Computed values

compound; symmetry; system; method; remark; ω_max(Γ) [cm-1]; measured
rock-salt CsCl; Fm-3m; -; RPBE; without LO-TO splitting; 70; CsCl (Pm-3m): highest zone-centre phonon 101 cm⁻¹ (film, far-infrared transmission)
ordered In0.4Ga0.2Al0.4N; R3m; -; PET-MAD-S 1.6 (machine-learned potential); without LO-TO splitting; 800; -
L12 Pt3Pd; -; -; DFT-PBEsol; without LO-TO splitting; 211; -
TaSi (tantalum silicide); Cmmm; -; MACE-MPA-0 (machine-learned potential); without LO-TO splitting; 320; -
YSc2InN4 (yttrium scandium indium nitride); I4/mmm; under uniaxial strain of -3% in the [110] direction; DFT-PBE; without LO-TO splitting; 524; -
wurtzite aluminum nitride; P6_3mc; under biaxial strain of +1.5% in the (0001) plane; r2SCAN+D3(BJ); without LO-TO splitting; 735; AlN (F-43m): highest zone-centre phonon 646 cm⁻¹ (film, infrared spectroscopic ellipsometry)
ZrHfO4; I-4m2; -; DFT-PBE; without LO-TO splitting; 618; -
ordered Hg0.5Zn0.5S; R3m; -; PET-OMat-S (machine-learned potential); without LO-TO splitting; 306; -